Simulation summary

- rhombohedral Ca₄N₂BrI (R3̄m): HSE06 formation energy -1.36 eV/atom
- monoclinic Pb₄SSe₂Te (C2/m): PBEsol (remark: doubtful) hole mass (harmonic mean over directions) 0.110 m_e
- tetragonal Pt₃Al (P4/mbm), gallium incorporated on the platinum sublattice (Ga_Pt) (site 2 of 3), on 1 of 24 sublattice sites: r2SCAN density of states within about 0.4 eV of the Fermi level 0.416 states/eV per atom
- trigonal GaBAs₂ (P3m1), neutral vacant gallium site (Vac_Ga) (site 1 of 3), 48 atoms per supercell, pure elements as reference: PET-OMat-S (machine-learned potential) formation energy 1.43 eV
- cubic V₇Ge (Pm3̄), tin incorporated on the germanium sublattice (Sn_Ge), on 1 of 4 sublattice sites: r2SCAN density of states within about 0.4 eV of the Fermi level 0.999 states/eV per atom
- Nb3WC4 (R-3m), (11-20) surface, 6.3 Å film: HSE12 (remark: doubtful: it includes the strain energy of another functional's geometry) surface energy 3.13 J/m2
- monoclinic ScMnF₅ (C2/c): HSE06 calculated widest gap near the Fermi level 5.465 eV, calculated gap between filled and empty levels 5.465 eV, largest spin moment on one atom 4.375 μB
- tetragonal FeCo₄Al₃ (P4/mmm): PBEsol bulk modulus 198 GPa
- Mn2Fe2Co (R3m): MEAM (force field) (remark: without LO-TO splitting) highest zone-center phonon 268 cm-1
- L21 YPd₂Sn (110) surface, 9.5 Å slab: r2SCAN+SOC calculated band gap 0.00 eV [lab value: bulk YPd2Sn (Fm-3m): band gap = 0 eV (a metal, no gap)]
- monoclinic K₃Na₃Pt₃SbTe₅ (Cm), middle pair: HSE06 calculated widest gap near the Fermi level 0.697 eV, calculated gap between filled and empty levels 0.697 eV, net spin moment of the cell 2 μB, largest spin moment on one atom 0.270 μB, interaction energy of the pair (negative for attraction) 0.012 eV
- triclinic BaCuP₂O₇ (P1̄), neutral vacant oxygen site (Vac_O) (site 6 of 7), 44 atoms per supercell, pure elements as reference: r2SCAN formation energy 4.50 eV